Calculated properties

rubidium gallium sulfide RbGaS2 (C2/c) by r²SCAN => mean atomic volume 26.5 A^3/atom; vs measured: volume = 26.01 Å³/atom (293 K, diffraction)
Rh2GaFe2LiO8 (P212121) by r2SCAN+U => mean atomic volume 10.4 A^3/atom
InAlN2 (Pna21) by r2SCAN+rVV10 => mean atomic volume 12.7 A^3/atom
garnet Sm3Li3Te2O12 by HSE06 => mean atomic volume 12.1 A^3/atom
hafnium oxide HfO (P-62m) by r²SCAN => mean atomic volume 12.4 A^3/atom
Bi2O2ICl2 (P-1) by r2SCAN+rVV10 => mean atomic volume 23.9 A^3/atom
Ga2MgSiN4 (I-42m) by r²SCAN => mean atomic volume 10.9 A^3/atom
Al2H3F3 (P1) by r²SCAN => mean atomic volume 9.9 A^3/atom
BiSnSe3 (R3m) by r2SCAN+rVV10 => mean atomic volume 27.4 A^3/atom
calcium bismuth oxide CaBi3O7 (Pnma) by r²SCAN => mean atomic volume 15.5 A^3/atom
lanthanum aluminum bromide La2AlBr3 (P-3m1) by r²SCAN => mean atomic volume 33.5 A^3/atom
Ga (P42/mnm) by r²SCAN => mean atomic volume 22.2 A^3/atom; vs measured: Ga (Cmcm): volume = 18.68 Å³/atom (257 K, diffraction)